DFT results

Zn2Mg3Au (space group Amm2) / SOGGA / atomic volume 16.9 Å³ per atom
B1 magnesia, under uniaxial strain of +0.5% in the [111] direction / r²SCAN / atomic volume 9.3 Å³ per atom [measured: unstrained MgO (Fm-3m): volume 9.34 Å³/atom (diffraction)]
Mg2SrN2 (space group P-3m1), -1% equibiaxial strain in (0001) / PBEsol / atomic volume 14.0 Å³ per atom
OsPt5 (space group Cmmm) / r2SCAN+rVV10 / atomic volume 14.9 Å³ per atom
NiPt4 (space group I4/m) / PBEsol / atomic volume 14.2 Å³ per atom
CuLaTe (space group P4/nmm) / HISS / atomic volume 28.4 Å³ per atom
Ti4W (space group I4/m) / HSE06 / atomic volume 17.0 Å³ per atom
Cu2NiSi (space group I-4m2) / PBEsol / atomic volume 11.1 Å³ per atom
YEu4Ba (space group P4/mmm) / r²SCAN / atomic volume 43.9 Å³ per atom
Ir3Mn3Mo3Si2Ge (space group Imm2) / r2SCAN+rVV10 (remark: doubtful) / atomic volume 13.5 Å³ per atom
RuNb3CN2 (space group Immm) / HSE03 / atomic volume 11.6 Å³ per atom
CdB2PbO6 (space group R-3), +2.4% equibiaxial strain in (10-10) / PET-OMat-S (machine-learned potential) / atomic volume 12.2 Å³ per atom
ZrSnNa2S4 (space group P2/m) / PBEsol / atomic volume 21.4 Å³ per atom
Si2Se2SO (space group C2) / PBEsol / atomic volume 21.9 Å³ per atom
PbHf3O8 (space group Immm), -2% equibiaxial strain in (001) / rev-vdW-DF2 / atomic volume 12.4 Å³ per atom
Ga3AlP2As2 (space group P3m1), under an applied pressure of 4 GPa / SevenNet-l3i5 (machine-learned potential) / atomic volume 21.0 Å³ per atom
Zr2HfN (space group C2), under uniaxial strain of +1% in the [100] direction / MS-PBEl / atomic volume 18.0 Å³ per atom
AlCo2La2Si (space group P4mm) / PET-OMat-S (machine-learned potential) / atomic volume 20.9 Å³ per atom
Ac4N2O2BrCl (space group C222) / PBEsol / atomic volume 23.7 Å³ per atom
Ti2ZrNi4Sb4 (space group I-42m) / PBEsol / atomic volume 18.5 Å³ per atom
Sn2Ge9Si (space group P3m1) / HSEsol+SOC / atomic volume 23.9 Å³ per atom
Pt7Sc (space group Fm-3m) / TM / atomic volume 15.3 Å³ per atom
Hf3C2P (space group P-3m1) / LDA / atomic volume 13.6 Å³ per atom
C5P4 (space group R3c), at 1.5 GPa / r2SCAN+D3(BJ) / atomic volume 18.6 Å³ per atom
AlIn4As4Sb (space group R3m) / r²SCAN / atomic volume 28.6 Å³ per atom
potassium ozonide (KO3) (space group P2_1) / PBEsol / atomic volume 15.3 Å³ per atom [measured: KO3 (I4/mcm): volume 16.64 Å³/atom (253 K, diffraction)]
PbHfO4 (space group Pmmm) / PBEsol / atomic volume 13.2 Å³ per atom
Ti3WPd2 (space group Cmmm), at 3 GPa / PET-MAD-S 1.6 (machine-learned potential) / atomic volume 15.4 Å³ per atom
aluminium phosphide (AlP) (space group P4_2/mnm), +3% equibiaxial strain in (100) / r²SCAN / atomic volume 22.1 Å³ per atom
MoTiReS6 (space group P3m1) / r2SCAN+rVV10 / atomic volume 18.2 Å³ per atom
fluorite calcium fluoride / PBEsol / atomic volume 13.3 Å³ per atom [measured: volume 13.59 Å³/atom (diffraction)]
SnCd2SiP4 (space group I-4), +1.2% equibiaxial strain in (110) / r²SCAN / atomic volume 23.7 Å³ per atom